Simulation summary

compound, space group, system, theory, magnetization M [Bohr magnetons per atom], experimental value
1T-FeCl2, P-3m1, on the lattice of FeBr2, vdW-DF, 1.3, "unstrained FeCl2 (R-3m): saturation moment per atom = 1.467 μB (single crystal, in a saturating field, 4.2 K, saturation magnetisation above the metamagnetic transition)"